Simulation summary

As measured, unstrained AuIn2 (Fm-3m) has a volume of 22.91 Å³/atom (diffraction). revTPSS predicts that blue gold (AuIn2) (uniaxially strained by +1.5% along [110]) has a volume of 23 Å³/atom.
r²SCAN+SOC gives RbBaSrTlI6 [R3] a volume of 52 Å³/atom.
optPBE-vdW gives Hf6Nb2WIn3 [Cmmm] an energy of formation of -0.1 eV/atom.
hybrid DFT (HSE06) gives GeC [Iba2] a volume of 11 Å³/atom.